Calculations on Ge3C (space group P-4m2) with GFN1-xTB (tight binding) yield a volume per atom of 18.0 Å^3/atom. Calculations on RbAlO2 (space group Fd-3m) with CHGNet 0.3.0 (machine-learned potential) yield a volume per atom of 16.6 Å^3/atom. As measured, it has a volume of 15.47 Å³/atom (diffraction). Calculations on Sr2ZrSnO6 (space group I4/m) ((001) plane strained biaxially by -0.75%) with r2SCAN meta-GGA yield an out-of-plane strain ε⊥ for the (001) orientation of 0.464 %. Calculations on Mg2Zn3O5 (space group R3m) (-2% biaxial strain in the (10-10) plane) with DFT (PBEsol) yield a volume per atom of 11.6 Å^3/atom.